Within HSE06+D3(BJ), BiSbSTe2 (Cm, no. 8) is found to have a calculated Eg (direct) of 0.535 eV.
A sheet of ZrSn3Se8 (P-3m1, no. 164) (2-layer) was studied in HSE06, where its calculated Eg (direct) equals 0.992 eV.
Within HSE06, a (11-20) slab of PbSnSTe (R3m, no. 160) (8.6 Å thick film) is found to have a calculated Eg (direct) of 1.424 eV.
Within HSE06@PBE, a (11-20) slab of ordered Cd0.5Zn0.5Se (R3m, no. 160) (8.4 Å thick film) is found to have a calculated Eg (direct) of 2.356 eV. Measurements on bulk Cd0.5Zn0.5Se (alloy, F-43m) find a band gap of 2.1 eV (experimental value quoted from Adachi's 2009 compilation).
Within rSCAN, Hf3Se5S (P31m, no. 157) (remark: doubtful: the k-points may have missed a band edge, or a crossing of bands) is found to have a calculated Eg (direct) of 1.647 eV.
Within HSE06@PBE, the (11-20) surface of w-BN (P63mc) (12.7 Å film) is found to have a calculated Eg (direct) of 5.771 eV. When BN (hexagonal (h-BN), P63/mmc) is measured, the smallest direct gap is 6.4 eV (film, 300 K, photocurrent spectroscopy).
Within r²SCAN, a (0001) slab of ilmenite-type LiNbO3 (R-3, no. 148) (9.5 Å thick film) is found to have a calculated Eg (direct) of 4.508 eV. As measured, bulk LiNbO3 (R3c) has a smallest direct gap of 4.0 eV (single crystal, 298 K, direct transition).
A (010) slab of Si2GeN4 (P21/m, no. 11) (7.4 Å thick film) was studied in HSE06, where its calculated Eg (direct) equals 2.297 eV.
A sheet of GaSe (P-6m2) (1 layer) was studied in HSE06@PBE, where its calculated Eg (direct) equals 2.938 eV. Experiment gives bulk GaSe (ε, P-6m2) a smallest direct gap of 2.03 eV (single crystal, optical absorption).
Within RPBE+D3, a (11-20) slab of InGaNSb (P3m1, no. 156) (7.7 Å thick film) is found to have a calculated Eg (direct) of 0.383 eV.
Within rev-vdW-DF2, a sheet of ordered WSe0.5Te1.5 (C2/m, no. 12) (thickness 1 layer) is found to have a calculated Eg (direct) of 1.199 eV.
ordered In0.25Al0.75P (P3m1, no. 156) was studied in HSE06@PBE, where its calculated Eg (direct) equals 2.418 eV.
BiSbSe3 (Cc, no. 9) was studied in HSE06@PBE, where its calculated Eg (direct) equals 1.158 eV.
A sheet of GaTe (R3m, no. 160) (3-layer) was studied in r²SCAN+D3(BJ), where its calculated Eg (direct) equals 1.501 eV. Experiment gives GaTe (P63/mmc) a smallest direct gap of 1.45 eV (film, optical transmission).
B1 AgCl was studied in PBE, where its calculated Eg (direct) equals 3.210 eV. Experiment gives it a smallest direct gap of 5.15 eV.
Within HSE06@PBE, a (110) slab of orthorhombic tridymite (SiO2) (C2221, no. 20) (4.4 Å thick film) is found to have a calculated Eg (direct) of 7.240 eV. When bulk SiO2 (P42/mnm) is measured, the optical gap is 8.75 eV (single crystal, 290 K, optical absorption threshold).
Within PBE+D3(BJ), a sheet of WSTe (Cm) (2 layers) is found to have a calculated Eg (direct) of 1.042 eV.
rock-salt NaI was studied in PBEsol, where its calculated Eg (direct) equals 3.603 eV. In the lab, NaI (Fm-3m) shows a band gap of 5.8 eV.
Within PBE, Cd2ZnSSe2 (Cm, no. 8) is found to have a calculated Eg (direct) of 0.763 eV.
A (11-20) slab of Cs2HF (R-3m, no. 166) (8.6 Å thick film) was studied in HSE06@PBE, where its calculated Eg (direct) equals 3.178 eV.
Within LDA, MoSSe (P3m1, no. 156) is found to have a calculated Eg (direct) of 0.987 eV.
Within revPBE+D3(BJ), a sheet of InSe (R3m, no. 160) (thickness 1 layer) is found to have a calculated Eg (direct) of 1.799 eV. When bulk InSe (rhombohedral, R3m) is measured, the smallest direct gap is 1.35 eV.
Within PBE, a (010) slab of ordered Sn0.5Si0.5O2 (Cmmm, no. 65) (12.7 Å thick film) is found to have a calculated Eg (direct) of 1.740 eV.
LiInSe2 (Pna21) was studied in PBEsol+D3(BJ), where its calculated Eg (direct) equals 1.529 eV. Experimentally, it has a band gap of 2.8 eV (295 K, optical absorption).